When Ca2SiTeO7 [Imma, no. 74] is calculated with hybrid DFT (HSE06), the mean atomic volume is 11.1 Å3/atom.
When LaNa6Sb3 [Immm, no. 71] is calculated with hybrid DFT (HSE06), the mean atomic volume is 28.6 Å3/atom.
When Pd2Ni2TiHf3Ge4 [Cmm2, no. 35] is calculated with DFT (r2SCAN), the mean atomic volume is 17.3 Å3/atom.
We ran DFT (r2SCAN) on CuCo6Fe [Fm-3m, no. 225] and found that its mean atomic volume is 11.1 Å3/atom.
When GaCd2Mg5 [I4/mcm, no. 140] is calculated with DFT (r2SCAN), the mean atomic volume is 21.1 Å3/atom.
We ran DFT (r2SCAN) on Mg5Hg3 [P63/mcm] and found that its mean atomic volume is 21.6 Å3/atom. When it is measured, the volume is 21.90 Å³/atom (diffraction).
We ran DFT (r2SCAN) on AgNiCoO4 [Pnma] and found that its mean atomic volume is 10.1 Å3/atom.
When GaAlSb2 [P-4m2] is calculated with r2SCAN+rVV10, the mean atomic volume is 28.8 Å3/atom.
When GeV2O6 [P-1] is calculated with r2SCAN+U, the mean atomic volume is 10.3 Å3/atom.
When BeHgGeSiAs4 [I-4] is calculated with HSEsol, the mean atomic volume is 21.3 Å3/atom.
We ran hybrid DFT (HSE06) on V2RhIn5Zn4O18 [C2/m, no. 12] and found that its mean atomic volume is 11.6 Å3/atom.
We ran r2SCAN+U on NaBiFeNbO6 [R3] and found that its mean atomic volume is 12.4 Å3/atom.